Calculations on cubic ordered Ga0.5Al0.5 (space group No. 221) with PBE+D3(BJ) yield an average volume per atom of 17.0 A^3/atom.

With PET-MAD-S 1.6 (machine-learned potential), we obtain for InAl3As4 (space group Amm2) an average volume per atom of 24.2 A^3/atom.

Calculations on monoclinic Ge2Sb2S2Te3 (space group No. 8) with DFT-PBE yield an average volume per atom of 30.4 A^3/atom.

With DFT-PBE, we obtain for orthorhombic yttrium orthoaluminate (space group No. 74) (P = 9 GPa) an average volume per atom of 9.9 A^3/atom. Experiment gives YAlO3 (P63/mmc) at ambient pressure a volume of 12.34 Å³/atom (diffraction).

Calculations on tetragonal lanthanum copper oxyselenide (space group No. 129) with DFT-r2SCAN yield an average volume per atom of 18.1 A^3/atom. As measured, it has a volume of 18.19 Å³/atom (diffraction).

With revPBE+D3(BJ), we obtain for trigonal selenium (space group No. 152) (-0.75% equibiaxial strain in (0001)) an average volume per atom of 23.8 A^3/atom. In the lab, unstrained Se (P3121) shows a volume of 27.26 Å³/atom (diffraction).

With rigid-ion Morse (force field), we obtain for SnSiO4 (space group P321) an average volume per atom of 20.2 A^3/atom.

With PET-OMat-S+D3(BJ) (machine-learned potential), we obtain for rhombohedral ordered RuGe0.75Si0.25 (space group No. 146) (+1% equibiaxial strain in (0001)) an average volume per atom of 14.0 A^3/atom.

With MACE-MPA-0 (machine-learned potential), we obtain for monoclinic Ni2InSb (space group No. 4) an average volume per atom of 16.7 A^3/atom.

Calculations on SiP2O7 (space group P63/m) with DFT-PBEsol yield an average volume per atom of 11.7 A^3/atom. Measurements on SiP2O7 (P21/c) find a volume of 11.01 Å³/atom (diffraction).

With DFT-r2SCAN, we obtain for trigonal ordered Sn0.5Ge0.5 (space group No. 164) an average volume per atom of 29.0 A^3/atom.

Calculations on orthorhombic CoSnH3 (space group No. 63) (uniaxial strain ε = +3% along [001]) with PBE+D3(BJ) yield an average volume per atom of 10.2 A^3/atom.

Calculations on Ti3Ta3Ru4Cu2 (space group P-3m1) (+1.2% biaxial strain in the (0001) plane) with PET-OMAD-S (machine-learned potential) yield an average volume per atom of 14.9 A^3/atom.

Calculations on monoclinic ordered Sb0.5As2.5Ga2 (space group No. 8) with MACE-MPA-0 (machine-learned potential) yield an average volume per atom of 24.9 A^3/atom.

Calculations on cubic Cs2RbBiH6 (space group No. 225) with DFT-r2SCAN yield an average volume per atom of 24.1 A^3/atom.

Calculations on body-centered cubic rubidium with DFT-PBEsol yield an average volume per atom of 86.5 A^3/atom. Experiment gives it a volume of 88.37 Å³/atom (77 K, diffraction).

With GFN1-xTB (tight binding), we obtain for trigonal In6NP2As3 (space group No. 156) an average volume per atom of 25.5 A^3/atom.

With DFT-r2SCAN, we obtain for tetragonal ZrTi3NbN5 (space group No. 107) an average volume per atom of 10.3 A^3/atom.

Calculations on trigonal ordered Zr1.5Ti1.5C2 (space group No. 156) with PET-OMat-S (machine-learned potential) yield an average volume per atom of 14.2 A^3/atom.

With PBE+D3(BJ), we obtain for monoclinic Cd3SSe2 (space group No. 8) an average volume per atom of 27.6 A^3/atom.

With PET-OMat-S (machine-learned potential), we obtain for monoclinic IrCoGeSi (space group No. 4) (uniaxial strain ε = +2% along [001]) an average volume per atom of 13.4 A^3/atom.

With DFT-PBEsol, we obtain for cubic Li8S3O (space group No. 221) an average volume per atom of 13.3 A^3/atom.

Calculations on M'-type yttrium tantalate (P2/c symmetry prior to optimization) with DFT-PBEsol yield an average volume per atom of 12.1 A^3/atom. When it is measured, the volume is 12.21 Å³/atom (diffraction).

Calculations on fluorite zirconium oxide with MS2 yield an average volume per atom of 11.0 A^3/atom. In the lab, it shows a volume of 10.99 Å³/atom (diffraction).

Calculations on trigonal Ga2NP (space group No. 156) with SevenNet-0 (machine-learned potential) yield an average volume per atom of 16.8 A^3/atom.

With DFT-PBE, we obtain for rhombohedral ordered SbAl0.5Ga0.5O3 (space group No. 148) (P = 15 GPa) an average volume per atom of 10.7 A^3/atom.

With rev-vdW-DF2, we obtain for ScGe2SbTe5 (space group P3m1) (at 0.5 GPa) an average volume per atom of 28.8 A^3/atom.

With DFT-r2SCAN, we obtain for Ge6SSe3Te2 (space group C2/m) (at 4.5 GPa) an average volume per atom of 21.7 A^3/atom.

Calculations on orthorhombic ReCrO4 (space group No. 71) (uniaxial strain ε = +2.25% along [001]) with DFT-PBE yield an average volume per atom of 10.7 A^3/atom. In experiments on unstrained ReCrO4 (C2/m), the volume is 10.23 Å³/atom (diffraction).

With DFT-PBEsol, we obtain for rhombohedral LaN3O6 (space group No. 160) an average volume per atom of 13.1 A^3/atom.

With PET-OMat-S (machine-learned potential), we obtain for tetragonal LiCu2P2 (space group No. 139) (uniaxial strain ε = +1.2% along [001]) an average volume per atom of 14.4 A^3/atom. When unstrained LiCu2P2 (I4/mmm) is measured, the volume is 14.43 Å³/atom (diffraction).

With DFT-PBEsol, we obtain for tetragonal Sr3HfSnO7 (space group No. 107) an average volume per atom of 14.3 A^3/atom.